Computed values

Task: estimate the rev-vdW-DF2 result for Ta2MoTe6 [No. 187].
Answer: volume 27.2 Å³/atom

Q: What does r²SCAN give for TiPt7 [No. 139] (+1% equibiaxial strain in (001), other strain components zero)?
A: The density of states within about 0.2 eV of the Fermi level is 0.898 states/eV per atom, the energy relative to the unstrained cell is 5.167 meV/atom and the mean in-plane stress, positive in tension is 5.386 GPa.

Task: estimate the r²SCAN result for Fe3Pt2 [P-3m1] (remark: doubtful: it includes the strain energy of another functional's geometry).
Answer: formation energy 0.03 eV/atom

Task: estimate the MS0 result for TlLiHgTe2 [No. 119].
Answer: volume 29.6 Å³/atom

Task: estimate the r²SCAN result for ordered W0.8Mo0.2N [No. 187] ((11-20) biaxial strain, ε = -0.5%).
Answer: density of states within about 0.2 eV of the Fermi level 0.519 states/eV per atom, energy relative to the unstrained cell 1.416 meV/atom and mean in-plane stress, positive in tension -4.139 GPa

Task: estimate the r²SCAN result for ordered In0.75Al0.25P0.5Sb0.5 [No. 5].
Answer: formation energy -0.28 eV/atom

Q: What does GGA-PBEsol give for BaFeSeO6 [No. 149] (remark: doubtful: two programs disagree under PBEsol)?
A: The formation energy is -1.58 eV/atom.

Task: estimate the r²SCAN result for Hf4N2AsS [P-6m2].
Answer: formation energy -1.59 eV/atom

Q: What does r²SCAN give for NiMg3 [Pm-3m]?
A: The density of states within about 0.2 eV of the Fermi level is 0.409 states/eV per atom, the mean Fermi velocity is 7.687 10⁵ m/s, the shear modulus (Hill average) is 31.88 GPa, the Young's modulus (Hill average) is 81.76 GPa, the elastic constant C11 is 78.46 GPa and the elastic constant C12 is 54.62 GPa.

Q: What does PET-OMat-S (machine-learned potential) give for Ta3Sn [No. 223]?
A: The volume is 18.8 Å³/atom.
As measured, it has a volume of 18.36 Å³/atom (diffraction).

Q: What does GGA-PBEsol give for ordered TiMnIrGa0.5Al0.5 [No. 115]?
A: The elastic constant C44 is 129.9 GPa, the Poisson's ratio (Hill average) is 0.294, the longitudinal speed of sound in a polycrystal is 5.837 km/s, the transverse speed of sound in a polycrystal is 3.154 km/s and the elastic Debye temperature is 442.8 K.

Task: estimate the GGA-PBEsol result for Co2Ni3 [No. 12].
Answer: density of states within about 0.2 eV of the Fermi level 1.151 states/eV per atom, spin polarisation near the Fermi level -71.52 % and largest spin moment on one atom 1.701 μB

Q: What does PBEsol+D3 give for BaCaHgP2 [No. 36]?
A: The hole mass (harmonic mean over directions) is 0.220 m_e.

Q: What does r²SCAN give for Mg2ZrCrN4 [P2/m]?
A: The density is 4.965 g/cm³, the mean distance to the nearest neighbour is 2.136 Å, the lattice constant a is 5.274 Å, the lattice constant b is 3.107 Å, the lattice constant c is 5.360 Å and the β of the conventional cell is 109.3 °.

Q: What does BEEF-vdW give for TiTa2Ge6 [C222] (+1.6% uniaxial strain along [001])?
A: The volume is 16.5 Å³/atom.

Task: estimate the MS0 result for Hf2N2Se [No. 194] ((0001) biaxial strain, ε = +1.6%).
Answer: volume 15.0 Å³/atom

Task: estimate the HSE result for ordered SrHf0.5Ti0.5O3 [No. 87].
Answer: lattice constant a 5.619 Å, lattice constant c 8.037 Å, density 6.512 g/cm³, mean distance to the nearest neighbour 2.102 Å, shortest distance from Sr to its first shell of neighbours 2.629 Å and longest distance from Sr to its first shell of neighbours 3.038 Å

Task: estimate the rev-vdW-DF2 result for Mg2NCl [No. 187].
Answer: density 2.209 g/cm³, mean distance to the nearest neighbour 2.202 Å, lattice constant a 3.724 Å, lattice constant c 18.42 Å and mean distance from the Mg site to its first shell of neighbours 2.150 Å

Task: estimate the rVV10 result for C20H12N4NiS8 [No. 2] (at 3 GPa).
Answer: density of states within about 0.4 eV of the Fermi level 0.101 states/eV per atom, spin polarisation near the Fermi level -3.43 % and largest spin moment on one atom 0.180 μB

Task: estimate the SevenNet-0 (machine-learned potential) result for WGe2 [I4/mmm].
Answer: formation energy -0.02 eV/atom

Q: What does WC give for Mg2GaBiO6 [R3]?
A: The computed band gap is 1.39 eV.

Q: What does HSE give for Pd4Ni [No. 139]?
A: The magnetic moment is 0.49 μB/atom.

Q: What does Stillinger-Weber (force field) give for ordered Hg0.75Zn0.25S [No. 38] (Imm2-type ordering)?
A: The energy relative to the P-43m order is 5.061 meV/atom.

Task: estimate the PET-OMat-S (machine-learned potential) result for TiV3Pb2Ge2 [No. 156].
Answer: formation energy 0.14 eV/atom

Task: estimate the HSEsol+SOC result for Mg2ZrTaN4 [No. 65] (remark: doubtful: it includes the strain energy of another functional's geometry).
Answer: energy relative to the P2/m order -31.20 meV/atom

Task: estimate the r²SCAN result for Cu3Ti [No. 59].
Answer: density 7.858 g/cm³, mean distance to the nearest neighbour 2.517 Å, lattice constant a 4.270 Å, lattice constant b 5.385 Å, lattice constant c 4.383 Å and mean distance from the Ti site to its 12 nearest neighbours 2.620 Å

Task: estimate the GGA-PBEsol result for RuCoNi2Al6 [No. 156].
Answer: formation energy -0.52 eV/atom

Q: What does r²SCAN give for Hg2GeS4 [No. 121]?
A: The computed smallest direct gap is 1.461 eV.

Task: estimate the PBE0 result for Cs3InF4 [No. 160].
Answer: computed smallest direct gap 5.250 eV

Task: estimate the PET-OMat-S (machine-learned potential) result for TaW2AlC2 [P63/mmc].
Answer: formation energy -0.23 eV/atom

Task: estimate the DFT-LDA result for CoNiCu3 [No. 8].
Answer: density of states within about 0.4 eV of the Fermi level 0.745 states/eV per atom, spin polarisation near the Fermi level -43.18 % and largest spin moment on one atom 1.507 μB

Q: What does DD-r²SCANH give for ZnB2C8N8 [No. 164]?
A: The computed smallest direct gap is 9.674 eV.